{"compound": "WMoSi4", "space_group": "C2/m", "system": "(100) surface, 15.7 Å film", "method": "DFT-PBEsol", "work function [eV]": 4.54}
{"compound": "monoclinic ZnCdPb2SnSe5", "space_group": "Cm, monoclinic", "method": "AM05", "directional harmonic mean hole mass ⟨1/m_h*⟩⁻¹ [mₑ]": 0.334}
{"compound": "rutile TiO2(1 1 0) slab", "space_group": "P4_2/mnm, tetragonal", "system": "9.7 Å film", "method": "HSE03", "E_vac − E_VBM [eV]": 8.36, "experiment": "ionisation energy 8.2 eV ((110) face)"}
{"compound": "rutile SnO2", "space_group": "P4_2/mnm, tetragonal", "system": "neutral F(i) defect, 24-atom cell, Sn-rich", "method": "DFT-PBEsol", "E_form [eV]": 1.12}
{"compound": "trigonal H2NiO2", "space_group": "P-3m1, trigonal", "system": "atomically thin sheet, 2 layers", "method": "DFT (LDA)", "directional harmonic mean hole mass ⟨1/m_h*⟩⁻¹ [mₑ]": 1.141, "maximum local spin moment [μB]": 1.577}
{"compound": "Si(0 0 1) slab", "system": "4.1 Å film, hydrogen-capped", "method": "HSE06@PBE", "E_vac − E_VBM [eV]": 6.17}
{"compound": "orthorhombic WPSb(0 1 0) slab", "space_group": "Cmc2_1, orthorhombic", "system": "12.1 Å film", "method": "r²SCAN+rVV10", "remark": "doubtful", "average DOS within approximately ±0.2 eV of the Fermi level [states/eV per atom]": 0.281}
{"compound": "GaAl3N4", "space_group": "P3m1", "method": "mBJ", "calculated largest spacing between adjacent energy levels near the Fermi level [eV]": 4.391, "calculated highest occupied to lowest unoccupied eigenvalue gap [eV]": 4.391, "experiment": "GaAl3N4 (alloy, P63mc): band gap 5.2 eV (film, doped, 295 K, photoluminescence)"}
{"compound": "monoclinic PTaO2Se2", "space_group": "Pm, monoclinic", "method": "DFT-PBEsol", "lattice parameter a [Å]": 5.845, "lattice constant b [Å]": 3.352, "unit-cell edge length c [Å]": 6.367, "density [g cm⁻³]": 5.729, "average nearest-neighbor distance ⟨d_NN⟩ [Å]": 2.085, "average distance d_avg from P to the 6 nearest atoms [Å]": 2.527}
{"compound": "hexagonal WO3", "space_group": "P6/mmm, hexagonal", "system": "neutral V(W) defect, 24-atom cell, W-rich", "method": "DFT-PBE", "E_form [eV]": 16.10}
{"compound": "Ta", "space_group": "Im-3m", "system": "(110) surface, 20.9 Å film", "method": "DFT-r2SCAN", "work function [eV]": 4.85, "experiment": "work function 4.74 eV (single crystal, (110) face, value recommended in a review of measurements)"}
{"compound": "NbRu2Al", "space_group": "Fm-3m", "system": "(110) surface, 8.7 Å film", "method": "DFT (LDA)", "average DOS within approximately ±0.2 eV of the Fermi level [states/eV per atom]": 0.589}
{"compound": "monoclinic GaInSe2", "space_group": "Cm, monoclinic", "system": "atomically thin sheet, 2 layers", "method": "PBE+D3(BJ)", "energy of cleavage [J m-2]": 0.30}
{"compound": "ferroelectric NbLiO3", "space_group": "R3c, rhombohedral", "method": "DFT-PBEsol", "mean atomic volume [Å³ per atom]": 10.5, "experiment": "volume 10.63 Å³/atom (293 K, diffraction)"}
{"compound": "VSi2", "system": "(001) slab, about 10 Å thick", "method": "DFT (LDA)", "average DOS within approximately ±0.2 eV of the Fermi level [states/eV per atom]": 0.787}
{"compound": "rhombohedral CdPb4STe4(11-20) slab", "space_group": "R3m, rhombohedral", "system": "4.4 Å film", "method": "DFT-PBEsol", "E_vac − E_VBM [eV]": 4.90}
{"compound": "trigonal NiPdSi", "space_group": "P31m, trigonal", "system": "Sn(Si) defect (next to 3 Ni and 6 Pd), 1 in 9", "method": "DFT (LDA)", "substitutional energy [eV]": 1.20}
{"compound": "tetragonal Al2NiCo(1 1 0) slab", "space_group": "P4/mmm, tetragonal", "system": "6.0 Å film", "method": "DFT-PBEsol", "work function [eV]": 4.87}
{"compound": "monoclinic AlSc3N4(0 1 0) slab", "space_group": "C2/m, monoclinic", "system": "4.7 Å film", "method": "DFT-PBE", "average nearest-neighbor distance ⟨d_NN⟩ [Å]": 2.018, "distance between the top and bottom atomic planes of the slab [Å]": 3.099, "shortest interatomic distance d_min [Å]": 1.854}
{"compound": "tetragonal SnHfSr2O6(1 0 0) slab", "space_group": "I4/m, tetragonal", "system": "11.3 Å film", "method": "DFT (LDA)", "E_vac − E_VBM [eV]": 6.38}
{"compound": "monoclinic Ti3Te4", "space_group": "C2/m, monoclinic", "method": "DFT-PBE", "mean atomic volume [Å³ per atom]": 24.2}
{"compound": "Ag2GeS3", "space_group": "Cmc21", "system": "(010) surface, 6.9 Å film", "method": "DFT-PBE", "E_vac − E_VBM [eV]": 5.76}
{"compound": "monoclinic NbTaN2", "space_group": "C2, monoclinic", "method": "PET-OMAD-S (machine-learned potential)", "G_Hill [GPa]": 192.1, "E_VRH [GPa]": 476.2, "maximum phonon frequency at Γ (simulation cell) [cm-1]": 557.1, "Hill-averaged Poisson ratio": 0.239, "longitudinal wave velocity of the polycrystalline aggregate [km/s]": 6.910, "polycrystalline transverse sound velocity [km/s]": 4.044}
{"compound": "trigonal Ge2SbInS5", "space_group": "P3m1, trigonal", "system": "atomically thin sheet, 2 layers", "method": "DFT (LDA)", "calculated band gap [eV]": 0.44}